Computed values

SCAN run on HfSnO4 [Cmmm], neutral hafnium-on-tin antisite defect, +1.6% biaxial strain in the (100) plane ({110} in the parent tetragonal cell), 24-atom supercell, referenced to the pure elements (remark: doubtful: it includes the strain energy of another functional's geometry) finished: E_f = -5.75 eV
PBE run on W2Mo2S5Se3 [Cm], atomically thin sheet, thickness 1 layer (remark: doubtful) finished: ionisation energy = 5.39 eV
PET-MAD-S 1.6 (machine-learned potential) run on In2GaAs3 [P3m1], (11-20)-oriented surface, thickness t = 8.4 Å finished: surface energy σ = 0.55 J/m²
PBE run on zinc-blende InP [F-43m] finished: cell volume per atom = 26.4 Å³/atom [experimental value: volume = 25.41 Å³/atom (diffraction)]
optB88-vdW run on CaPd2Ge2 [I4/mmm], (100)-oriented surface, thickness t = 6.5 Å finished: density of states within about 0.2 eV of the Fermi energy = 0.578 states/eV per atom
r2SCAN run on ordered Hf0.25Ti0.75O2 [C222], substitutional chlorine impurity at the oxygen site (site 2 of 3), on 1 of 24 sublattice sites finished: calculated maximum gap around the Fermi energy = 2.736 eV, calculated ε(lowest unoccupied) − ε(highest occupied) = 0.000 eV
revPBE run on CoRhAl [P3m1], (11-20)-oriented surface, thickness t = 5.4 Å finished: magnetic moment = 0.62 μB per atom
LAK run on Pt5S5Se3Te2 [Cm] (remark: doubtful: it includes the strain energy of another functional's geometry) finished: formation energy from the elements = -0.36 eV per atom